Calculated properties

AlGaP2 (P-4m2, no. 115) / GFN1-xTB (tight binding) / lowest optical phonon at the zone centre (negative if imaginary) 105.9 cm⁻¹
VWHf2O8 (Cmmm, no. 65), +2% equibiaxial strain in (100) / BLYP / net magnetic moment 0.25 μB/atom
IrMo (P-3m1, no. 164) / WC / calculated band gap 0.00 eV; vs experiment: IrMo (Pmma): band gap = 0 eV (a metal, no gap)
beta-NaFeO2-type magnesium silicon nitride / PBEsol / density 3.132 g/cm³ / mean distance to the nearest neighbour 1.827 Å / lattice constant a 5.277 Å / lattice constant b 6.470 Å / lattice constant c 4.994 Å / mean distance from the Mg site to its 4 nearest neighbours 2.092 Å; vs experiment: density = 3140 kg/m³ (ceramic, 300 K), a = 5.272, b = 6.473, c = 4.986 Å (300 K, time-of-flight neutron powder diffraction, on the paper's own axes)
In2Sc3Y2N7 (R3m, no. 160) / PET-OMat-S+D3(BJ) (machine-learned potential) (remark: without LO-TO splitting) / highest zone-center phonon frequency 607 cm-1
Ni9Pt2Fe (P4/mmm, no. 123), +2% strain applied along the [001] axis / r2SCAN / net magnetic moment 0.88 μB/atom
Ta3NbWMo3 (Cmm2), -0.5% biaxial strain in the (001) plane / PBE / lattice constant a 3.218 Å / lattice constant b 4.609 Å / lattice constant c 18.11 Å / density 13.69 g/cm³ / mean distance to the nearest neighbour 2.773 Å / shortest distance from Nb to its first shell of neighbours 2.775 Å
hexagonal gallium(III) nitride / PBE / lowest optical phonon at the zone centre (negative if imaginary) 133.4 cm⁻¹
Zn2Mg2STe3 (Pm, no. 6) / PBEsol / formation energy -0.63 eV/atom
Al2PSb (R3m, no. 160), -1% equibiaxial strain in (0001) / r2SCAN+rVV10 / calculated smallest direct gap 0.875 eV
beta-bismuth monoiodide / PBE (remark: doubtful: it includes the strain energy of another functional's geometry) / formation energy -0.39 eV/atom; vs experiment: formation enthalpy = -13.33 kcal/mol, or -0.289 eV/atom (298 K)
WZ aluminum arsenide / PBE / lowest optical phonon at the zone centre (negative if imaginary) 70.77 cm⁻¹ / mean electronic relative permittivity 9.523; vs experiment: AlAs (phase not stated): electronic permittivity = 8.16 (printed as refractive index squared)
Cr2LaBO6 (R32, no. 155) / MACE-MPA-0 (machine-learned potential) (remark: not the ground state) / bulk modulus 150 GPa
NbP (I41md), -1% biaxial strain in the (001) plane / PET-MAD-S 1.6 (machine-learned potential) / lowest optical phonon at the zone centre (negative if imaginary) 177.5 cm⁻¹
CuNi3Co4 (Pmmm, no. 47), external pressure of 6 GPa / r2SCAN / calculated band gap 0.00 eV
GeHfO4 (P-6m2, no. 187) / PBE / mean electron effective mass 0.68 m_e
ZnNaHCl2 (Pmmm, no. 47), external pressure of 10 GPa / LDA / mean electron effective mass 0.66 m_e
CdSnO2 (P4mm, no. 99), external pressure of 1 GPa / rev-vdW-DF2 (remark: doubtful: the average over energy may be far from the value at the Fermi level itself, and can even change the other way) / density of states within about 0.4 eV of the Fermi level 0.309 states/eV per atom
K2GeF6 (P-3m1), +0.5% uniaxial strain along [0001] / PBEsol / calculated band gap 6.02 eV
GaInP2 (P3m1, no. 156), shear strain of +5.4% between the [1-100] and [11-20] directions / PBEsol (remark: without LO-TO splitting) / highest zone-center phonon frequency 352 cm-1; vs experiment: unstrained GaInP2 (alloy, F-43m): highest zone-centre phonon = 372 cm⁻¹ (infrared transmission)
SnGeTe2 (C2/m, no. 12), C2/m configuration / RPBE (remark: doubtful: it includes the strain energy of another functional's geometry) / energy relative to the C2 order 5.749 meV/atom
ZnCd5S5Se (P3m1, no. 156) / PET-OMAD-S (machine-learned potential) / formation energy -0.63 eV/atom
Ga2Sc3N5 (R-3m, no. 166) / PBE / lattice constant a 3.142 Å / lattice constant c 38.04 Å / density 5.274 g/cm³ / mean distance to the nearest neighbour 2.205 Å
Ti3ZrO8 (C222, no. 21), -3% strain applied along the [001] axis / rigid-ion Morse (force field) / energy relative to the unstrained cell 7.681 meV/atom / uniaxial stress, positive in tension -6.694 GPa
PbCdTe2O6 (Pm) / PBEsol / volume 16.1 Å³/atom
Co2RhTa (P4/mmm, no. 123) / PET-OMat-S (machine-learned potential) / shear modulus (Hill average) 134.6 GPa / Young's modulus (Hill average) 340.2 GPa / elastic constant C11 367.8 GPa / elastic constant C12 196.8 GPa / elastic constant C13 172.5 GPa / elastic constant C33 344.6 GPa
PdNiMn2 (P4/mmm, no. 123) / r2SCAN / density of states within about 0.4 eV of the Fermi level 0.401 states/eV per atom / largest spin moment on one atom 3.904 μB
Ga3Pb5 (Pmmm, no. 47) / LDA (VWN) / density of states within about 0.2 eV of the Fermi level 0.477 states/eV per atom
Au2Th (P6/mmm, no. 191), external pressure of 6 GPa / r2SCAN+SOC / volume 21.6 Å³/atom; vs experiment: Au2Th (P6/mmm) at ambient pressure: volume = 22.25 Å³/atom (diffraction)
SnCdRh2 (Fm-3m, no. 225), external pressure of 2.5 GPa / PBEsol / density of states within about 0.2 eV of the Fermi level 0.602 states/eV per atom / mean Fermi velocity 3.830 10⁵ m/s
BAl3N4 (P-43m) / LDA / lattice constant a 4.170 Å / density 3.384 g/cm³ / mean distance to the nearest neighbour 1.725 Å
Pd2FeCo (Pmm2) / PBE / density of states within about 0.2 eV of the Fermi level 0.922 states/eV per atom / mean Fermi velocity 2.986 10⁵ m/s / spin polarisation near the Fermi level -68.49 % / largest spin moment on one atom 2.970 μB / Drude plasma energy (mean over directions) 5.504 eV / resistivity times mean free path, ρλ (mean over directions) 8.815 10⁻¹⁶ Ω m²